Task: estimate the DFT (r2SCAN) result for Hf3VP4 (P3m1) (remark: doubtful; without LO-TO splitting).
Answer: maximum zone-center phonon frequency (no LO-TO splitting) 380 cm-1

Task: estimate the DFT (r2SCAN) result for MnRh (Pm-3m) ((110) plane strained biaxially by +1.6%).
Answer: min. optical phonon freq. at Γ (imag. as negative) 213.2 cm-1

Q: What does MACE-MPA-0 (machine-learned potential) give for PdCu4Sb (F-43m) (at 4 GPa)?
A: The atomic volume is 13.8 Å³/atom.

Task: estimate the hybrid DFT (HSE06) result for MgSi5 (P-6m2).
Answer: N(E) within ~0.2 eV of EF 0.374 states/eV per atom

Q: What does rVV10 give for NiPSe3 (C2/m) (+2.4% biaxial strain in the (001) plane) (remark: not the ground state)?
A: The min. optical phonon freq. at Γ (imag. as negative) is 66.10 cm-1.

Q: What does DFT-PBEsol give for B3As2Sb (Imm2) (uniaxial strain ∥ [010]: +1.5%)?
A: The longest B bond length in the first coordination shell is 2.275 Å and the average transverse strain is -0.226 %.

Q: What does DFT (r2SCAN) give for Ag2ZnSiS2Te2 (Fmm2)?
A: The atomic volume is 25.2 Å³/atom.

Q: What does DFT (LDA) give for ordered In0.75Ga0.25Bi (I-42m)?
A: The N(E) within ~0.2 eV of EF is 0.082 states/eV per atom.

Q: What does HLE17 give for Mo3CuAl2 (P2/m)?
A: The N(E) within ~0.2 eV of EF is 0.574 states/eV per atom.

Q: What does hybrid DFT (HSE06) give for AlB3As4 (R3m)?
A: The atomic volume is 15.7 Å³/atom.

Q: What does PET-OMat-S (machine-learned potential) give for D03 Fe3Al ((111) plane strained biaxially by +1.2%)?
A: The min. optical phonon freq. at Γ (imag. as negative) is 188.3 cm-1.

Task: estimate the BEEF-vdW result for CaLiLuIn (F-43m).
Answer: N(E) within ~0.2 eV of EF 0.619 states/eV per atom, mean Fermi velocity ⟨vF⟩ 4.056 10⁵ m/s, arithmetic mean of the Voigt and Reuss shear moduli 25.63 GPa, Hill-averaged Young's modulus 62.43 GPa, elastic modulus C11 56.83 GPa and elastic modulus C12 26.97 GPa

Q: What does hybrid DFT (HSE06) give for L1₂-ordered Pt3Ag (remark: doubtful)?
A: The mean Fermi velocity ⟨vF⟩ is 4.495 10⁵ m/s.

Task: estimate the DFT (LDA) result for Mg6ZnAl (Amm2).
Answer: formation energy per atom 0.01 eV/atom

Task: estimate the DFT-PBEsol result for ordered Mg0.75Zn0.25O (P-43m) (at 16 GPa).
Answer: min. optical phonon freq. at Γ (imag. as negative) 167.9 cm-1, average κL at 300 K 33.65 W/m·K and isotropic average of the lattice thermal conductivity tensor at 300 K in the absence of isotopic disorder 35.96 W/m·K

Task: estimate the r²SCANh result for Mg2Pb2SnS5 (R3m) (at 1 GPa).
Answer: calculated energy band gap 0.84 eV

Task: estimate the DFT (r2SCAN) result for Hf2AlC (R-3m).
Answer: formation energy per atom -0.76 eV/atom

Task: estimate the SOGGA result for TiZn2Si (P4/mmm) ((001) plane strained biaxially by +2%) (remark: without LO-TO splitting).
Answer: maximum zone-center phonon frequency (no LO-TO splitting) 321 cm-1

Task: estimate the MACE-MPA-0 (machine-learned potential) result for V2BC (Amm2).
Answer: min. optical phonon freq. at Γ (imag. as negative) 179.4 cm-1

Task: estimate the revPBE0 result for SnGeTiO6 (P312).
Answer: calculated energy band gap 4.94 eV

Q: What does hybrid DFT (HSE06) give for Ta2CN (P-3m1)?
A: The calculated energy band gap is 0.00 eV.

Task: estimate the PET-OMat-S (machine-learned potential) result for MgPb2Sn2Se5 (R3m).
Answer: bulk modulus K 48 GPa

Q: What does DFT-PBEsol give for Hg3PbS4 (P-43m)?
A: The bulk modulus K is 53 GPa.

Q: What does DFT-PBEsol give for BaSnN2 (I-42d)?
A: The average ε∞ is 6.984 and the orientationally averaged refractive index in the long-wavelength limit is 2.643.

Task: estimate the DFT (LDA) result for MoRhAl (I4mm).
Answer: N(E) within ~0.2 eV of EF 0.613 states/eV per atom, mean Fermi velocity ⟨vF⟩ 2.999 10⁵ m/s, Drude plasma energy ħω_p averaged over directions 3.722 eV, Drude ħω_p (ab-plane component) 4.140 eV, bare c-axis plasma frequency ωp,c 2.699 eV and ρ0λ averaged over transport directions 14.89 10⁻¹⁶ Ω m²

Q: What does PET-MAD-S 1.6 (machine-learned potential) give for K2InI5 (C2)?
A: The arithmetic mean of the Voigt and Reuss shear moduli is 2.98 GPa, the Hill-averaged Young's modulus is 7.88 GPa, the ν (Hill average) is 0.320, the polycrystalline longitudinal sound velocity is 1.804 km/s, the shear sound speed (polycrystalline) is 0.928 km/s and the Debye temperature derived from elastic moduli is 84.23 K.

Q: What does hybrid DFT (HSE06) give for GaGePb (R-3m)?
A: The atomic volume is 28.1 Å³/atom.

In experiments on TaNi2Al (Heusler, Fm-3m), the Debye temperature is 299 K.
Q: What does PET-OMat-S (machine-learned potential) give for TaNi2Al (P4/mmm)?
A: The elastic modulus C44 is 119.9 GPa, the ν (Hill average) is 0.315, the polycrystalline longitudinal sound velocity is 5.229 km/s, the shear sound speed (polycrystalline) is 2.715 km/s and the Debye temperature derived from elastic moduli is 383.5 K.

Measurements on CaCO3 (R-3c) at ambient pressure find a C44 of 34.1 GPa (Brillouin spectroscopy), a longitudinal speed of sound of 6.53 km/s (Voigt-Reuss-Hill average of measured elastic constants) and a Debye temperature of 495 K (298 K, from elastic constants, sound velocities). Measurements on CaCO3 (calcite, R-3c) at ambient pressure find a C33 of 84 GPa, a Poisson's ratio of 0.31 (isotropic average) and a transverse speed of sound of 3.436 km/s.
Task: estimate the DFT-PBEsol result for calcite CaCO3 (R-3c) (at 7.5 GPa).
Answer: elastic modulus C33 108.1 GPa, elastic modulus C44 42.65 GPa, ν (Hill average) 0.364, polycrystalline longitudinal sound velocity 7.356 km/s, shear sound speed (polycrystalline) 3.400 km/s and Debye temperature derived from elastic moduli 509.1 K

Task: estimate the WC result for Nb2RuMo (Pmmm).
Answer: calculated energy band gap 0.00 eV

Q: What does DFT (r2SCAN) give for spinel MgV2O4 (uniaxial strain ∥ [001]: -0.8%) (remark: not the ground state; doubtful: the result may have an error that comes from the set-up or the analysis; without LO-TO splitting)?
A: The maximum zone-center phonon frequency (no LO-TO splitting) is 705 cm-1.

Q: What does DFT-PBEsol give for WN (Pm-3m) (+2% biaxial strain in the (001) plane, other dimensions held)?
A: The calculated energy band gap is 0.00 eV.